HSE06 gives a copper substitutional on hafnium in hexagonal dihafnium sulfide (Hf2S) (P63/mmc, No. 194) (on 1 of 16 sublattice sites) an energy of substitution of 1.6 eV. HSEsol gives orthorhombic Ni5Pt6Mo (Cmmm, No. 65) an average DOS within approximately ±0.4 eV of the Fermi level of 0.436 states/eV per atom, a spin polarisation near the Fermi level of -15.11 % and a highest spin magnetic moment among all atomic sites of 1.057 μB. PBEsol predicts that a bismuth substitutional on silicon in tetragonal HfCo2Si2 (I4/mmm, No. 139) (doped with 10% bismuth) has a lattice parameter along the a axis of 3.733 Å, a c of 9.729 Å, a mean distance between the dopant and its 5 nearest neighbours of 2.482 Å and a lattice volume change on a per-atom basis of 4.483 %. LDA gives the (001) face of orthorhombic cobalt monogermanide (CoGe) (Pnma, No. 62) (9.1 Å thick film) (remark: doubtful: it includes the strain energy of another functional's geometry) a surface energy γ of 2.2 J m-2. TASK predicts that RbAlSe2 (C2/c) has a reciprocal of the direction-averaged inverse hole effective mass of 1.515 m0 and a median ħω of optical transitions of 8.554 eV. r2SCAN+rVV10 gives a neutral Lu vacancy in YLuO3 (R3c) (30-atom cell, from the pure elements) a formation energy of 14.3 eV. PET-OMat-S (machine-learned potential) predicts that a gallium substitutional on cadmium (3-fold site) in rhombohedral Cd4KP3 (R-3m, No. 166) (on 1 of 16 sublattice sites) has an energy of substitution of 0.1 eV. WC predicts that the (001) face of powellite (calcium molybdate) (11.3 Å thick film) (remark: doubtful: it includes the strain energy of another functional's geometry) has a surface energy γ of 0.5 J m-2. r²SCAN predicts that a lithium substitutional on copper in rhombohedral GaCuNiSr (R3m, No. 160) (on 1 of 8 sublattice sites) has an energy of substitution of 0.2 eV. PBEsol predicts that Mo5CuAl2 (P-4m2) has a V/N of 15 Å³ per atom. r²SCAN gives a neutral missing cobalt atom in cubic Co4ZrMg (F-43m, No. 216) (24-atom supercell) (remark: doubtful) a M_tot per cell of 19.89 μB. PBEsol gives orthorhombic CuPt2 (Cmcm, No. 63) an average DOS within approximately ±0.2 eV of the Fermi level of 0.970 states/eV per atom. BEEF-vdW predicts that the (11-20) face of hexagonal Hf2CSb (P63/mmc, No. 194) (5.1 Å thick film) has an average DOS within approximately ±0.2 eV of the Fermi level of 0.558 states/eV per atom. rVV10 gives a sheet of PdSe6I2 (P-1) (2 layers) a calculated energy band gap of 0.6 eV. r²SCAN gives a neutral Ba vacancy (9-fold site) in Ba5Al5P (P-6m2) (44-atom cell) an average DOS within approximately ±0.4 eV of the Fermi level of 0.301 states/eV per atom. r²SCAN predicts that a neutral Zn-on-Rh antisite in RhZn7 (Fm-3m) (32-atom cell, Zn-rich) has a formation energy of 0.2 eV. LDA predicts that a lead substitutional on iridium in hexagonal Ir3Ca5O12 (P-62m, No. 189) (on 1 of 6 sublattice sites) has an average DOS within approximately ±0.4 eV of the Fermi level of 0.549 states/eV per atom. HISS predicts that monoclinic ordered Sr1.5Ca0.5YO3 (Cm, No. 8) has a calculated energy band gap of 0.0 eV. RPA@r2SCAN predicts that B20 AlPt has an E_form of -1.1 eV per atom. When it is measured, the formation enthalpy is -199.9 kJ/mol, or -1.036 eV/atom (quoted from the de Boer and Pretorius compilations). MS0 gives the (001) surface of HfRhSi (Pnma) (11.1 Å film) (remark: doubtful: it includes the strain energy of another functional's geometry) a surface energy γ of 2.6 J m-2. PBEsol gives a neutral plutonium-on-platinum antisite defect in cubic Laves phase Pt2Pu (platinum-rich, 24 atoms/cell) a formation energy of 4.4 eV. LDA predicts that Ti substituting for Ca (next to 12 Au and 2 Ca) in Ca2Au3Bi (P6/mmm) (1 in 12) (remark: doubtful) has an average DOS within approximately ±0.4 eV of the Fermi level of 0.401 states/eV per atom and a M_tot per cell of 0.401 μB. TASK gives monoclinic NbTeSeI2 (C2/m, No. 12) a calculated Eg (direct) of 1.462 eV. optB88-vdW gives neutral nitrogen at an interstitial site in hexagonal Mg15Si (P-6m2, No. 187) (48-atom supercell) an average DOS within approximately ±0.4 eV of the Fermi level of 0.397 states/eV per atom.